First-principles data

Formula; Space group; Case; Method; Remark; Result; observed
orthorhombic CoAgInBi; Pmn2_1, no. 31; -0.75% uniaxial strain along [100]; DFT (r2SCAN); -; volume 20.5 Å^3/atom; -
hemusite (Cu6SnMoS8); -; at 2 GPa; DFT (PBEsol); -; electron band mass 0.16 m0; -
La3NiN3; P4/mmm; -; DFT (PBEsol); without LO-TO splitting; highest-frequency Γ mode without LO–TO splitting 574 cm⁻¹; -
tetragonal ScHfBi; P4/nmm, no. 129; -; DFT (PBEsol); -; "near-Fermi-level density of states (DOS, window half-width ≈ 0.2 eV) 0.842 states/eV per atom; arithmetic mean of the Voigt and Reuss shear moduli 29.64 GPa; Hill-averaged Young's modulus 79.65 GPa; C11 102.0 GPa; C12 70.77 GPa; C13 68.24 GPa"; -
monoclinic ZrWSn2S8; C2/m, no. 12; -; TM; -; near-Fermi-level density of states (DOS, window half-width ≈ 0.4 eV) 0.376 states/eV per atom; -
Ta2Se3; P21/m; -3% biaxial strain in the (001) plane; DFT (PBEsol); -; "near-Fermi-level density of states (DOS, window half-width ≈ 0.2 eV) 0.357 states/eV per atom; elastic strain energy 17.62 meV atom⁻¹; half-trace of the in-plane stress tensor (compression negative) -5.013 GPa"; -
LiY2OsO6; P21/c; -; DFT (PBEsol); -; volume 11.2 Å^3/atom; -
orthorhombic Zn2CuGaSe4; Pmm2, no. 25; -; DFT (r2SCAN); -; volume 22.5 Å^3/atom; -
trigonal TiSnPtS6; P-31c, no. 163; on the lattice of HfSnPtS6; hybrid DFT (HSE06); -; computed minimum direct band gap 1.730 eV; -
α-PbO2; Pbcn; +1.6% uniaxial strain along [001], other dimensions held; optPBE-vdW; -; "elastic strain energy 1.527 meV atom⁻¹; applied uniaxial stress (σ > 0 for tension) 2.496 GPa"; -
triclinic C20H10N2; P-1, no. 2; at 6 GPa; TASK; -; hole effective mass (harmonic mean over directions) 1.851 m0; -
monoclinic C13H9BrN2O2Se; P2_1/c, no. 14; -; rVV10; -; electron band mass 4.96 m0; -
tetragonal CuGa3As2Se2; P-4m2, no. 115; -; MACE-MPA-0 (machine-learned potential); -; min. optical phonon freq. at Γ (imag. as negative) 54.45 cm⁻¹; -
Sr2In2Se5; Ima2; -; DFT (PBEsol); -; volume 29.1 Å^3/atom; -
tetragonal Ni8Si; I4/mmm, no. 139; -; DFT (r2SCAN); -; net magnetization 0.43 μB per atom; -
triclinic Ag2Zn2AlGaSe6; P1, no. 1; -3% uniaxial strain along [010]; hybrid DFT (HSE06); -; electron band mass 0.14 m0; -
tetragonal MnCoCu2Te4; P-42m, no. 111; -; BEEF-vdW; -; computed electronic band gap 0.00 eV; -
triclinic C14H8Hg2I4S6; P-1, no. 2; -; HSE06+D3; -; computed minimum direct band gap 2.731 eV; -
tetragonal Nb5CrMn4; P4/mmm, no. 123; -; PET-OMat-S (machine-learned potential); -; "C44 59.26 GPa; ν_H 0.326; polycrystalline longitudinal sound velocity 6.103 km/s; aggregate shear-wave velocity V_S 3.100 km/s; Debye temperature from elastic constants 423.4 K"; -
Mn2Pd3Ag4Au2; C2/m; spins alternating (001) planes; DFT (PBEsol); -; "near-Fermi-level density of states (DOS, window half-width ≈ 0.4 eV) 0.419 states/eV per atom; largest atomic spin magnetic moment 4.061 Bohr magnetons; ΔE vs. FM start 25.20 meV per Mn atom"; -
tetragonal LaAgIn5; P4/mmm, no. 123; -2.25% biaxial strain in the (001) plane, other dimensions held; hybrid DFT (HSE06); doubtful; near-Fermi-level density of states (DOS, window half-width ≈ 0.2 eV) 0.327 states/eV per atom; -
monoclinic RhCu5; C2/m, no. 12; -; TM; doubtful: it includes the strain energy of another functional's geometry; E_form 0.02 eV/atom; -
hexagonal Cs2Zn2AsP; P-6m2, no. 187; -; DFT-LDA; -; median optical excitation energy 2.848 eV; -
cubic nickel disilicide (NiSi2); Fm-3m, no. 225; -; GFN1-xTB (tight binding); -; volume 15.0 Å^3/atom; volume 13.17 Å³/atom (diffraction)
rhombohedral ordered Sn0.5Si0.125Ge0.375; R3m, no. 160; +1.5% uniaxial strain along [0001]; DFT (r2SCAN); -; "unit cell dimension a 4.292 Å; cell length c 43.19 Å; mass density 5.210 g/cm3; average nearest-neighbor distance 2.602 Å; minimum first-shell distance around Si 2.577 Å; longest Si–X distance (X = first-shell neighbor) 2.631 Å"; -
ThCuNO; P4/nmm; -; DFT (r2SCAN); -; computed electronic band gap 0.63 eV; -
LiNbRhTl; F-43m; -; hybrid DFT (HSE06); -; computed electronic band gap 1.33 eV; -
trigonal Cd3ZnSeTe3; P3m1, no. 156; -; hybrid DFT (HSE06); -; electron band mass 0.11 m0; -
orthorhombic CsO2Cl; Cmcm, no. 63; +1.5% biaxial strain in the (100) plane; hybrid DFT (HSE06); doubtful; electron band mass 0.91 m0; -
cubic WIrCu4; F-43m, no. 216; -; DFT (r2SCAN); -; "mass density 14.23 g/cm3; average nearest-neighbor distance 2.486 Å; unit cell dimension a 6.650 Å; average nearest-neighbor distance at the 16-coordinate W site 2.788 Å"; -
rhombohedral La4Sn3; R-3, no. 148; -; DFT (r2SCAN); -; "mass density 6.328 g/cm3; average nearest-neighbor distance 3.247 Å; unit cell dimension a 14.05 Å; cell length c 8.398 Å; average nearest-neighbor distance at the 14-coordinate Sn site 3.911 Å"; -
RbK4CuAs2; R-3m; -; hybrid DFT (HSE06); -; E_form -0.40 eV/atom; -